First-principles data

Task: estimate the r²SCAN result for Sr3AsBi (Pmmn, orthorhombic).
Answer: volume 36.5 Å³ per atom

Q: What does r²SCAN give for the (10-10) surface of Mg3Y3AgZn2 (P-62m) (6.5 Å film)?
A: The mean distance to the nearest neighbour is 2.858 Å, the distance between the film's outermost nuclei is 5.023 Å and the shortest distance between two atoms is 2.761 Å.

Q: What does SevenNet-l3i5 (machine-learned potential) give for substitutional In on the Mg site in Ba2MgBi2 (C2/c, monoclinic) (1 out of 6)?
A: The substitution energy is 0.56 eV.

Task: estimate the BEEF-vdW result for the (110) Sc2NO surface (C2/c, monoclinic) (film 9.5 angstroms in thickness) (remark: doubtful: it includes the strain energy of another functional's geometry).
Answer: surface energy 1.75 J/m²

Q: What does r²SCAN give for Nb6TeS (Pm-3) (remark: doubtful: the cell and its end members may not have kept one structure)?
A: The energy of mixing from Nb3Te and Nb3S in the Pm-3n structure is 45.83 meV/atom.

Q: What does HSE give for the (010) RbGeF2Cl surface (P21/m, monoclinic) (film 18.0 angstroms in thickness)?
A: The calculated band gap is 4.65 eV.

Task: estimate the GGA-PBEsol result for a neutral Si-site vacancy (site 6 of 6) in GeSi3C3Sn (P1, triclinic) (cell size N_atoms = 32).
Answer: density of states within about 0.4 eV of the Fermi level 0.182 states/eV per atom

Task: estimate the AM05 result for Rb2AgBr3Cl (Amm2, orthorhombic).
Answer: density of states within about 0.4 eV of the Fermi level 0.341 states/eV per atom

Q: What does LDA give for a neutral Hg-on-Mg antisite in MgHgZn2Te4 (P3m1, trigonal) (pure-element reservoirs, 32-atom supercell)?
A: The defect formation energy is 1.36 eV.

Task: estimate the optB88-vdW result for CaYRhPd (F-43m, cubic).
Answer: density of states within about 0.4 eV of the Fermi level 0.459 states/eV per atom

Task: estimate the BEEF-vdW result for the (10-10) Zr2CuZn6 surface (P-3m1, trigonal) (film 9.3 angstroms in thickness) (remark: doubtful: it includes the strain energy of another functional's geometry).
Answer: surface energy 1.36 J/m²

Task: estimate the r²SCAN result for the (010) CaIrO4 surface (P21/c, monoclinic) (film 7.7 angstroms in thickness).
Answer: mean distance to the nearest neighbour 1.948 Å, distance between the film's outermost nuclei 7.313 Å and shortest distance between two atoms 1.787 Å

Task: estimate the BEEF-vdW result for the (110) YTi2Co3 surface (P4/mmm, tetragonal) (film 8.4 angstroms in thickness) (remark: doubtful: it includes the strain energy of another functional's geometry).
Answer: surface energy 1.51 J/m²

Task: estimate the GGA-PBEsol result for a neutral native Na interstitial in RbNaIrF6 (P312, trigonal) (pure-element reservoirs, 27-atom supercell).
Answer: defect formation energy -2.85 eV

Task: estimate the HSE03 result for the (100) Ca3Mg2Al7 surface (C2/m, monoclinic) (film 13.8 angstroms in thickness).
Answer: density of states within about 0.2 eV of the Fermi level 0.377 states/eV per atom

Q: What does r²SCAN+SOC give for substitutional Bi on the Si site in monoclinic Cu2SiS3 (Cc, monoclinic) (1 out of 6) (remark: doubtful: it includes the strain energy of another functional's geometry)?
A: The substitution energy is 2.22 eV.

Q: What does r²SCAN give for substitutional Br on the Te site (site 1 of 2) in Sc4SnSbTe2 (P2/m, monoclinic) (with 12.5% bromine)?
A: The density of states within about 0.4 eV of the Fermi level is 0.412 states/eV per atom.

Task: estimate the r²SCAN result for the (001) Li2AuSn2 surface (I41/amd, tetragonal) (film 19.6 angstroms in thickness).
Answer: mean distance to the nearest neighbour 2.720 Å, distance between the film's outermost nuclei 17.86 Å and shortest distance between two atoms 2.680 Å

In experiments on BAs (F-43m), the band gap is 1.82 eV (cubic (zinc blende), single crystal, 300 K, UV-visible absorption).
Q: What does DD-r²SCANH give for zinc blende BAs?
A: The calculated widest gap near the Fermi level is 1.890 eV and the calculated gap between filled and empty levels is 1.890 eV.

Q: What does GGA-PBEsol give for BiInF6 (R-3)?
A: The calculated widest gap near the Fermi level is 4.003 eV and the calculated gap between filled and empty levels is 4.003 eV.

Task: estimate the HSE result for substitutional Ge on the Sb site in K2Pb2AsSb (P3m1, trigonal) (1 out of 4).
Answer: calculated widest gap near the Fermi level 0.582 eV and calculated gap between filled and empty levels 0.000 eV

Q: What does LDA give for Mn3CoSi (P213, cubic) (remark: doubtful: it includes the strain energy of another functional's geometry)?
A: The energy of formation is -0.27 eV per atom.

Task: estimate the r²SCAN result for a neutral Si-site vacancy in Ta2SiGe (Pmm2, orthorhombic) (pure-element reservoirs, 32-atom supercell).
Answer: defect formation energy 2.31 eV

Task: estimate the r²SCAN result for the (110) Hf3RhCo2 surface (P4/mmm, tetragonal) (film 8.9 angstroms in thickness).
Answer: density of states within about 0.2 eV of the Fermi level 0.539 states/eV per atom, spin polarisation near the Fermi level 16.19 % and largest spin moment on one atom 1.451 μB

Q: What does HSE give for the (100) CsLiI2 surface (P4/nmm, tetragonal) (film 11.0 angstroms in thickness)?
A: The surface energy is 0.10 J/m².

Q: What does GGA-PBEsol give for a neutral Y-on-Au antisite (site 2 of 2) in YRhAu2 (I-4m2, tetragonal) (pure-element reservoirs, 32-atom supercell)?
A: The defect formation energy is 0.32 eV.

Q: What does r²SCAN+rVV10 give for K2SnSeTe (P21/m, monoclinic)?
A: The energy of formation is -0.96 eV per atom.

Q: What does r²SCAN+D3(BJ)-ATM give for C substituting for B (site 2 of 2) in BS2 (P21/c) (1 in 8)?
A: The net spin moment of the cell is 1 μB and the largest spin moment on one atom is 0.233 μB.

Task: estimate the r²SCAN result for a neutral S-site vacancy in ScAsS (P4/nmm, tetragonal) (cell size N_atoms = 48).
Answer: mean outward shift of the defect site's first shell of neighbours 0.131 Å and largest shift of a host atom 0.132 Å

Q: What does r²SCAN give for Pt6AlIn (Fm-3m, cubic)?
A: The energy of formation is -0.55 eV per atom.

Task: estimate the r²SCAN result for substitutional In on the Pd site (site 1 of 5) in NbPd14Zn (P4/mmm, tetragonal) (1 out of 28).
Answer: substitution energy -1.84 eV

Q: What does MACE-MPA-0 (machine-learned potential) give for Ti2Ni2CuAl5 (P4/mbm, tetragonal) (remark: without LO-TO splitting)?
A: The top optical phonon is 409 cm⁻¹.